At the r2SCAN level, orthorhombic MgAuAg3 [Cmcm, #63] shows a mean atomic volume of 17.3 A^3/atom. According to MACE-MPA-0 (machine-learned potential), MgZn5O6 [C2/m] has a formation energy per atom of -1.67 eV atom⁻¹. At the r2SCAN level, tetragonal Ag3Cu(110) surface [P4/mmm, #123] (6.0 Å film) shows a mean NN distance of 2.682 Å, a slab thickness d between the centres of the outermost atoms of 4.140 Å and a min. internuclear distance of 2.582 Å. At the r2SCAN level, a neutral Pt-on-Zr antisite in ZrMnPt2 [I4/mmm] (32-atom cell) shows a density of electronic states g(E) within roughly 0.4 eV on either side of the Fermi level of 0.542 states/eV per atom, a spin polarization P close to the Fermi level of -31.61 %, a cell spin magnetic moment of 34.16 μB and a largest atomic spin magnetic moment of 4.191 μB. According to WC, neutral H at an interstitial site in cubic Zr2MoCu [Fm-3m, #225] (32-atom cell, from the pure elements) (remark: doubtful: it includes the strain energy of another functional's geometry) has a formation enthalpy of -0.48 eV. According to LDA, a neutral vacant Ga site (5-fold site) in monoclinic Sc3Cu6Ga5 [C2/m, #12] (28-atom cell, from the pure elements) (remark: doubtful: it includes the strain energy of another functional's geometry) has a formation enthalpy of 2.22 eV. According to PBEsol+DMFT, orthorhombic ZrNiInSe3 [Cmcm, #63] has a largest lasting magnetic moment of any d shell in the paramagnetic regime of 0.364 μB and a maximum instantaneous local moment of a d shell of 1.042 μB. According to PET-OMAD-S (machine-learned potential), hexagonal Mg2RhSi(10-10) surface [P6_3/mmc, #194] (10.8 Å film) has a specific surface energy of 1.66 J/m2. According to v2-sregTM, a sheet of NbS2 [P-6m2] (3 layers) has a calculated E_g of 0.00 eV. Experiment gives bulk NbS2 (P63/mmc) a band gap of 0 eV (a metal, no gap). According to MACE-MPA-0 (machine-learned potential), monoclinic TaW2Mo8(110) surface [C2/m, #12] (4.1 Å film) has a specific surface energy of 3.03 J/m2. At the PBEsol level, a neutral Cr-on-Ni antisite in NiCr2Te4 [I41/amd] (28-atom cell, from the pure elements) shows a formation enthalpy of 0.94 eV. At the rev-vdW-DF2 level, cubic HfPdAgAl [F-43m, #216] shows a mean atomic volume of 17.0 A^3/atom. According to PBEsol, orthorhombic Ga2Al3P4As [Imm2, #44] has a hole effective mass (harmonic mean over directions) of 0.266 m0, a Voigt–Reuss–Hill shear modulus of 46.87 GPa, a VRH-averaged elastic modulus E of 118.3 GPa, a Voigt-Reuss-Hill Poisson ratio ν_VRH of 0.262 and a hardness (Vickers, empirical estimate) of 7.077 GPa. At the HSE06 level, tetragonal SrCo2Ga2(100) surface [P4/nmm, #129] (4.2 Å film) shows a magnetic moment of 0.62 μB/atom. At the HSE12s level, tetragonal TiNi4(110) surface [I4/m, #87] (7.9 Å film) shows a calculated E_g of 0.00 eV. According to r2SCAN, C substituting for N (next to 1 In and 5 Sc) in Sc4InGaN6 [Pm] (1 in 12) has a ΔE_sub of 3.92 eV. According to HSE06, CsV2S2O [P4/mmm] has a largest atomic spin magnetic moment of 1.845 μB. According to r2SCAN, a neutral vacant Nb site (site 2 of 2) in monoclinic TaNbC2 [P2/m, #10] (24-atom cell) has a mean outward NN displacement Δr around the defect of 0.043 Å and a maximum host-atom displacement of 0.087 Å. At the revTPSS level, A15 Cr3Rh shows a density of electronic states g(E) within roughly 0.4 eV on either side of the Fermi level of 1.435 states/eV per atom. At the r2SCAN+SOC level, Zn replacing In (next to 3 P and 1 Sb) in monoclinic In2GaP2Sb [Cm, #8] (1 in 12) shows a ΔE_sub of 0.18 eV. According to HLE17, RbCuMnTeS [C2221] (remark: not the ground state) has a largest atomic spin magnetic moment of 4.429 μB. At the r2SCAN level, a neutral Sc-on-La antisite defect in cubic LaScNi4 [F-43m, #216] (24-atom cell) shows a mean outward NN displacement Δr around the defect of -0.077 Å and a maximum host-atom displacement of 0.091 Å. According to B3LYP, Sb replacing Te (site 6 of 7) in trigonal Mo3VSeTe7 [P3m1, #156] (1 in 21) has a calculated HOMO-LUMO gap of 0.000 eV, a cell spin magnetic moment of 4 μB and a largest atomic spin magnetic moment of 1.594 μB. According to r2SCAN, the (11-20) surface of CaLa2ZrO6 [R-3] (6.0 Å film) has an IP of 5.42 eV. According to HSE12s, a neutral vacant Se site (next to 4 Pb and 2 Sn) in monoclinic Pb2SnS2Se [Pm, #6] (24-atom cell) has a calculated HOMO-LUMO gap of 0.000 eV. At the r2SCAN+SOC level, a neutral vacant W site (site 2 of 4) in tetragonal VW7 [P4/mmm, #123] (32-atom cell, V-rich) (remark: doubtful: it includes the strain energy of another functional's geometry) shows a formation enthalpy of 4.25 eV. At the PBEsol level, tetragonal Y5Ir4In(110) surface [P4/mmm, #123] (7.1 Å film) shows a work function Φ of 3.62 eV. According to LDA, a neutral vacant Hg site in monoclinic CdHg2S3 [Cm, #8] (30-atom cell, from the pure elements) (remark: doubtful: it includes the strain energy of another functional's geometry) has a formation enthalpy of 2.76 eV. At the r2SCAN-L level, a neutral Ag vacancy (next to 6 Ag and 6 Al) in Ag5Al7 [P2/m] (24-atom cell) shows a density of electronic states g(E) within roughly 0.4 eV on either side of the Fermi level of 0.359 states/eV per atom. According to PBEsol, the (10-10) surface of Na6OTe2 [P-3m1] (5.9 Å film) has an IP of 4.52 eV. At the r2SCAN level, tetragonal W8Sn [I4/mmm, #139] shows a mass density of 17.90 g cm⁻³, a mean NN distance of 2.718 Å, a unit cell dimension a of 9.599 Å, a c-axis lattice parameter of 3.201 Å and an average distance from W to its 2 nearest neighbors of 2.703 Å. According to GW (G0W0@PBE), the (100) surface of CaBe2N2 [I4/mcm] (8.3 Å film) has a calculated lowest direct band-gap energy E_dir of 3.553 eV.